Computed values

Measurements on Ni3Mn (Pm-3m) find an ordered moment of 3.2 μB (for Mn, ordered alloy).
Task: estimate the LDA+SOC result for L12 Ni3Mn (Pm-3m).
Answer: N(E) within ~0.2 eV of EF 1.357 states/eV per atom, largest atomic spin magnetic moment 2.929 μ_B and largest magnitude of the atomic orbital moment μL 0.025 μ_B

Q: What does DFT-PBEsol give for zinc-blende GaSb (F-43m)?
A: The atomic volume is 28 A^3/atom.

Q: What does DFT-PBEsol give for Ni2In-type MnCoGe (-1.5% uniaxial strain along [11-20])?
A: The softest optical mode frequency at q = 0 (negative if unstable) is 97.68 1/cm.

Q: What does DFT-PBEsol give for Sn3Ge8C (P3m1)?
A: The bulk modulus B is 62 GPa.

Q: What does r2SCAN+SOC give for ordered CsBr0.75I0.25 (No. 65)?
A: The theoretical minimum direct band gap is 4.307 eV.

Task: estimate the PBEsol+SOC result for Ru5Pt3 (No. 187).
Answer: N(E) within ~0.2 eV of EF 1.090 states/eV per atom

Q: What does DFT-HSE06 give for PbTl2Se2O8 (No. 166)?
A: The theoretical VBM–CBM gap is 5.0 eV.

Task: estimate the vdW-DF3-opt1 result for lead titanate (No. 221) (on the lattice of PbWO3).
Answer: theoretical VBM–CBM gap 1.7 eV

Q: What does DFT (LDA) give for BeAg2SnTe4 (No. 82) (remark: doubtful: the gap is so narrow that the bands may be inverted)?
A: The mh* (harmonic average over directions) is 0.110 mₑ.

Q: What does DFT-HSE06 give for Mg3SnSe4 (No. 65)?
A: The theoretical minimum direct band gap is 2.078 eV.

Q: What does DFT-PBEsol give for PdAu2InSb (No. 156)?
A: The N(E) within ~0.2 eV of EF is 0.355 states/eV per atom.

Q: What does r2SCAN+D3(BJ)-ATM give for CdSnZn2Te4 (No. 82) (+0.75% uniaxial strain along [001])?
A: The E_strained − E_unstrained is 0.096 meV/atom and the tension-positive uniaxial stress is 0.121 GPa.

Task: estimate the DFT-PBEsol result for Pb2SnSTe2 (No. 156) (+0.8% biaxial strain in the (0001) plane) (remark: without LO-TO splitting).
Answer: maximum zone-center phonon frequency (no LO-TO splitting) 174 1/cm

Experimentally, HfPd (Cmcm) has a formation enthalpy of -134.8 kJ/mol (high-temperature mixing calorimetry at 1400 K).
Task: estimate the MACE-MPA-0 (machine-learned potential) result for HfPd (P21/m).
Answer: formation enthalpy -0.7 eV atom⁻¹

Q: What does DFT-r2SCAN give for CoRu7 (No. 225)?
A: The VRH Poisson's ratio is 0.234, the polycrystalline longitudinal sound velocity is 7.073 km s⁻¹, the transverse elastic wave velocity in the polycrystal is 4.166 km s⁻¹ and the Debye temperature from elastic constants is 582.1 K.

In the lab, unstrained NbS2 (3-layer polytype, R3m) shows a highest zone-centre phonon of 450 cm⁻¹ (Raman spectroscopy).
Task: estimate the r2SCAN+D3(BJ) result for 3R-niobium disulfide (No. 160) (+0.5% biaxial strain in the (0001) plane) (remark: without LO-TO splitting).
Answer: maximum zone-center phonon frequency (no LO-TO splitting) 391 1/cm